Computed values

Crystal; Space group; Case; Method; Remark; Result; expt.
GaBAs₂; Pmn2₁, No. 31; -; GGA-PBE; -; ΔEf -0.04 eV per atom; -
BaSrCa2N2Cl2; R3m; Se substituting for Cl (next to 3 Ca and 3 Sr), 1 in 8; GGA-PBE; -; "lattice constant a 3.839 Å; c-axis length 42.25 Å; average distance from the dopant site to its 6 nearest neighbors 3.009 Å; volume change per atom 0.591 %"; -
(1 1 0) zinc-blende Sn₀.₅Ge₀.₅ surface; -; H-terminated 8.8 Å slab; GGA-PBE; -; surface energy γ relative to the bulk crystal and gas-phase H₂ 0.421 J m-2; -
(11-20) ScH₂Cl surface; P6/mmm, No. 191; 7.1 Å thick film; DFT-LDA; -; γ_surf 0.75 J m-2; -
CoCuAl3; P3m1; (11-20) surface, 8.1 Å film; GGA-PBEsol; -; E_vac − EF 4.70 eV; -
(1 0 0) ordered Mg₀.₂Zn₀.₈S surface; Imm2, No. 44; 3.8 Å thick film; DFT-LDA; -; calculated band gap 3.34 eV; -
2H-CdI2; P-3m1; sheet, 1 layer; GGA-PBE; -; IP 6.27 eV; -
low cristobalite (SiO₂); -; -; LAK; -; ΔEf -3.06 eV per atom; formation enthalpy -3.138 eV/atom (298 K)
(0 0 1) RhSn surface; P2₁3, No. 198; 10.3 Å thick film; GGA-PBEsol; -; density of states within about 0.2 eV of the Fermi energy 0.538 states/eV per atom; -
Y₂CdZrO₆; P2₁/c, No. 14; -; MACE-MPA-0 (machine-learned potential); -; ΔEf -3.05 eV per atom; -
HfWO₅; Pm, No. 6; neutral vacant O site (Va_O) (site 3 of 5), 28-atom supercell, referenced to the pure elements; GGA-PBEsol; -; formation energy 4.58 eV; -
(11-20) MgCdZnTe₃ surface; P3m1, No. 156; 9.1 Å thick film; GGA-PBE; -; "mean nearest-neighbour distance 2.714 Å; slab thickness d between the centres of the outermost atoms 7.521 Å; minimum interatomic distance 2.626 Å"; -
Al₃PAs₂; Imm2, No. 44; -; GGA-PBE; -; "calculated largest energy gap near the Fermi level 1.438 eV; calculated E_LUMO − E_HOMO 1.438 eV"; -
Nb₃NiZn; I4mm, No. 107; -; PET-OMat-S (machine-learned potential); -; single-crystal elastic constant C44 41.44 GPa; -
ordered W₀.₅Mo₀.₅O₃; P4mm, No. 99; neutral vacant O site (Va_O) (next to 1 Mo), simulation box of 32 atoms; GGA-PBEsol; doubtful; "total magnetic moment per cell 0.446 μB; maximum local spin moment 0.144 μB"; -
CdCl2-type CoCl₂; -; 2D sheet, thickness of 2 layers; HSE03; -; IP 8.10 eV; -
Ga₆AsP₄N; P1, No. 1; -; PET-MAD-S 1.6 (machine-learned potential); -; ΔEf -0.43 eV per atom; -
Sn2PbSiGe4; Pm; -; GFN1-xTB (tight binding); -; B0 61 GPa; -
(0 0 1) gamma-SnF₂ surface; P4₁2₁2, No. 92; 10.3 Å thick film; GGA-PBE; -; IP 5.41 eV; -
(0001) NbMo₂ surface; P-3m1, No. 164; 14.0 Å thick film; rVV10; -; density of states within about 0.2 eV of the Fermi energy 0.820 states/eV per atom; -
Ta₂SiC; P4/mmm, No. 123; -; GGA-PBE; -; "density of states within about 0.4 eV of the Fermi energy 0.461 states/eV per atom; GH 115.7 GPa; Hill-averaged Young's modulus 293.7 GPa; ΔE_mix vs. Fm-3m TaC and Fm-3m TaSi 444.4 meV/atom; VRH Poisson's ratio 0.269; speed of sound (longitudinal, polycrystalline) 5.572 km/s"; -
zinc-blende CdTe; F-43m, No. 216; substitutional Au impurity at the Cd site (Au_Cd), 1 in every 16 substituted; GGA-PBEsol; -; "lattice constant a 6.466 Å; average distance from the dopant site to its 4 nearest neighbors 2.705 Å; volume change per atom -1.040 %"; -
ordered Sn₀.₇₅Ge₀.₂₅O₂; Immm, No. 71; neutral vacant O site (Va_O) (site 1 of 3), 24-atom supercell, referenced to the pure elements; PBE+D3; doubtful: it includes the strain energy of another functional's geometry; formation energy 3.56 eV; -
ordered TiTa₀.₅Nb₀.₅O₄; Immm, No. 71; -; MACE-MPA-0 (machine-learned potential); -; "polycrystalline shear wave velocity 3.608 km/s; Debye temperature ΘD from the average sound velocity 533.4 K"; -